Computed values

Within MACE-MPA-0 (machine-learned potential), NbHf4N4 (I4/m) (remark: without LO-TO splitting) is found to have a highest-frequency Γ mode without LO–TO splitting of 511 cm^-1.
Au3Nb (Pmmn) was studied in HSE (remark: without LO-TO splitting), where its highest-frequency Γ mode without LO–TO splitting equals 184 cm^-1.
InSc2Se (R-3m) was studied in GGA-PBEsol (remark: without LO-TO splitting), where its highest-frequency Γ mode without LO–TO splitting equals 277 cm^-1.
Within PET-MAD-S 1.6 (machine-learned potential), Au4NbZn3 (P4/mmm) (remark: without LO-TO splitting) is found to have a highest-frequency Γ mode without LO–TO splitting of 180 cm^-1.
Within PET-MAD-S 1.6 (machine-learned potential), B6NP5 (Pmm2) (remark: without LO-TO splitting) is found to have a highest-frequency Γ mode without LO–TO splitting of 926 cm^-1.
Pt2Ta (Immm) was studied in PET-OMat-S (machine-learned potential) (remark: without LO-TO splitting), where its highest-frequency Γ mode without LO–TO splitting equals 166 cm^-1.
Within GGA-PBEsol, ZnAg2Ba2O2Se2 (I4/mmm) (remark: without LO-TO splitting) is found to have a highest-frequency Γ mode without LO–TO splitting of 374 cm^-1.
Within HSE06+D3(BJ), C14H10N2 (P21/c) (at a pressure of 1 GPa) (remark: without LO-TO splitting) is found to have a highest-frequency Γ mode without LO–TO splitting of 3616 cm^-1.
Sn3Ni3Cu (Cm) was studied in PET-OMat-S (machine-learned potential) (remark: without LO-TO splitting), where its highest-frequency Γ mode without LO–TO splitting equals 248 cm^-1.
Ga2SeS (P-3m1) was studied in PET-OMAD-S+D3(BJ) (machine-learned potential) (remark: without LO-TO splitting), where its highest-frequency Γ mode without LO–TO splitting equals 342 cm^-1. When GaSe0.5S0.5 (alloy, layered hexagonal, P63/mmc) is measured, the highest zone-centre phonon is 340 cm⁻¹ (Raman spectroscopy).
Within MACE-MPA-0 (machine-learned potential), Ta5CN4 (R-3m) (remark: without LO-TO splitting) is found to have a highest-frequency Γ mode without LO–TO splitting of 584 cm^-1.
SnCdTlKSe4 (I222) was studied in GGA-PBEsol (remark: without LO-TO splitting), where its highest-frequency Γ mode without LO–TO splitting equals 233 cm^-1.
Within SOGGA11, neptunium (P4/nmm) (+3.6% biaxial strain parallel to (001)) (remark: without LO-TO splitting) is found to have a highest-frequency Γ mode without LO–TO splitting of 159 cm^-1.
C6H4BClF3PO2 (C2/c) was studied in SevenNet-0+D3(BJ) (machine-learned potential) (remark: without LO-TO splitting), where its highest-frequency Γ mode without LO–TO splitting equals 3539 cm^-1.
ZnCoTi2 (P4/mmm) was studied in GGA-PBEsol (remark: without LO-TO splitting), where its highest-frequency Γ mode without LO–TO splitting equals 296 cm^-1.
Within r²SCAN, InPdZrMg (F-43m) (remark: without LO-TO splitting) is found to have a highest-frequency Γ mode without LO–TO splitting of 237 cm^-1.
AuK4RbAs2 (R-3m) was studied in MACE-MPA-0 (machine-learned potential) (remark: without LO-TO splitting), where its highest-frequency Γ mode without LO–TO splitting equals 185 cm^-1.
Within GGA-PBEsol, GaAu6Pd (I4/mmm) (remark: without LO-TO splitting) is found to have a highest-frequency Γ mode without LO–TO splitting of 172 cm^-1.
Pt2BaSb2 (I4/mmm) was studied in GGA-PBEsol (remark: without LO-TO splitting), where its highest-frequency Γ mode without LO–TO splitting equals 166 cm^-1.
Within PET-OMat-S (machine-learned potential), Fe2Pb2NaN3 (C2/c) (remark: without LO-TO splitting) is found to have a highest-frequency Γ mode without LO–TO splitting of 858 cm^-1.
In2ZnCa2 (C2/m) was studied in GGA-PBEsol (remark: without LO-TO splitting), where its highest-frequency Γ mode without LO–TO splitting equals 185 cm^-1.
Within GGA-PBEsol, RhTa (P4/nmm) (remark: without LO-TO splitting) is found to have a highest-frequency Γ mode without LO–TO splitting of 200 cm^-1.
Al3N2Sb (Immm) was studied in LDA (remark: doubtful: it relaxed to a cell whose proportions differ from the given one's by over 8%; without LO-TO splitting), where its highest-frequency Γ mode without LO–TO splitting equals 641 cm^-1.
Within WC, a 2D sheet of tungsten disulfide (under an in-plane biaxial strain of -1%) (remark: without LO-TO splitting) is found to have a highest-frequency Γ mode without LO–TO splitting of 439 cm^-1.
SrBaCl4 (P4/mmm) was studied in GGA-PBEsol (remark: without LO-TO splitting), where its highest-frequency Γ mode without LO–TO splitting equals 199 cm^-1.
Within SevenNet-l3i5 (machine-learned potential), Ag5Si (C2/m) (remark: without LO-TO splitting) is found to have a highest-frequency Γ mode without LO–TO splitting of 251 cm^-1.
A 2D sheet of potassium oxide was studied in r²SCAN (remark: without LO-TO splitting), where its highest-frequency Γ mode without LO–TO splitting equals 306 cm^-1.
Within r2SCAN+D3(BJ), C10H20MgO12 (P-1) (remark: without LO-TO splitting) is found to have a highest-frequency Γ mode without LO–TO splitting of 3605 cm^-1.
Within GGA-PBEsol, IrV5Si2 (P-4m2) (remark: without LO-TO splitting) is found to have a highest-frequency Γ mode without LO–TO splitting of 394 cm^-1.
PbCu2AgSe4 (I-42m) was studied in SevenNet-l3i5 (machine-learned potential) (remark: without LO-TO splitting), where its highest-frequency Γ mode without LO–TO splitting equals 190 cm^-1.
Within PET-OMat-S (machine-learned potential), Zn3HgBe3S7 (R3m) (remark: without LO-TO splitting) is found to have a highest-frequency Γ mode without LO–TO splitting of 612 cm^-1.
Within PET-OMat-S (machine-learned potential), Ba4SbAsBr2 (I-4m2) (remark: without LO-TO splitting) is found to have a highest-frequency Γ mode without LO–TO splitting of 136 cm^-1.